Computed values

## CdAg<sub>2</sub>GeSe<sub>4</sub> (103) in I-4, no. 82
r2SCAN+rVV10 results
surface formation energy: 0.52 J m⁻²

## AlSrNaH<sub>2</sub>F<sub>4</sub> in P321, no. 150
r2SCAN+rVV10 results
heat of formation: -2.68 eV/atom

## CrGaSr<sub>2</sub>O<sub>6</sub> in Fm-3m, no. 225
r2SCAN+U results
highest magnetic moment on any atom: 1.02 μ_B
saturation magnetic polarisation J<sub>s</sub>: 0.10 T
lowest energy among non-FM spin configurations, referenced to FM: 14 meV per magnetic atom

## CuW<sub>20</sub>Ta<sub>6</sub> in Im-3m, no. 229, ISPIN = 1
r²SCAN results
crystal density: 18.35 g/cc
cohesion energy: 7.80 eV/atom
N(E<sub>F</sub>): 0.525 per eV per atom

## Pb<sub>3</sub>PtNi in Pnma, no. 62
r²SCAN results
remark: with spin-orbit coupling
E<sub>hull</sub> (compound itself excluded from the hull): 89 meV per atom

## ReTi<sub>15</sub>La<sub>16</sub>Ge<sub>16</sub> in I-42m, no. 121
GGA-PBEsol results
magnetic moment: 0.00 μ_B/atom

## Mo<sub>2</sub>NiO<sub>7</sub> (0001) in P-3, no. 147
r2SCAN+U+rVV10 results
semilocal ionization energy: 9.22 eV
EA (semi-local DFT): 6.70 eV

## RuPdSbTe<sub>3</sub> in Pm, no. 6
r2SCAN+rVV10 results
G-modulus: 47 GPa
elastic modulus (E): 121 GPa

## TaHf<sub>2</sub>Se<sub>6</sub> in P-31m, no. 162
r2SCAN+D4 results
cell volume per atom: 24.4 A^3/atom

## Ru<sub>50</sub>Re<sub>9</sub>Ca in P-62m, no. 189
GGA-PBEsol results
crystal density: 13.76 g/cc
E<sub>hull</sub> (compound itself excluded from the hull): 49 meV per atom
N(E<sub>F</sub>): 0.66 per eV per atom

## delafossite CuLaO<sub>2</sub>
r²SCAN results
cell volume per atom: 18.1 A^3/atom
measured: volume 18.10 Å³/atom (diffraction)

## Hf<sub>12</sub>O<sub>23</sub> (011) in P1, no. 1
r²SCAN results
remark: may be polar
surface formation energy: 1.53 J m⁻²

## Pt<sub>2</sub>Pd<sub>5</sub>Fe<sub>2</sub> (13-1) in C2/m, no. 12
r²SCAN results
surface formation energy: 1.58 J m⁻²

## orthorhombic perovskite AlScO<sub>3</sub>
r2SCAN+rVV10 results
G-modulus: 134 GPa
elastic modulus (E): 338 GPa
measured: shear modulus 140 GPa (perovskite, isotropic aggregate)

## HfTiO4 in P-1, interstitial H
r2SCAN, against HSE06's band edges results
donor level below the CBM: 0.87 eV
trap depth of the deepest defect level, relative to the nearest band edge: 0.87 eV
energy of the defect's acceptor level (E<sub>VBM</sub> = 0): 4.30 eV
E<sub>f</sub>(H_i⁺) at the VBM referenced to H<sub>2</sub>(g): -2.24 eV

## As2S3 in Pmn21
r2SCAN+rVV10 results
m<sub>h</sub>* along the lightest direction: 1.05 m₀
hole effective mass in the heaviest direction: 2.83 m₀
energy separation between the VBM and the opposite-spin valence band edge: 0.00 eV
energy separation between the highest and second-highest valence bands at the VBM k-point: 0.53 eV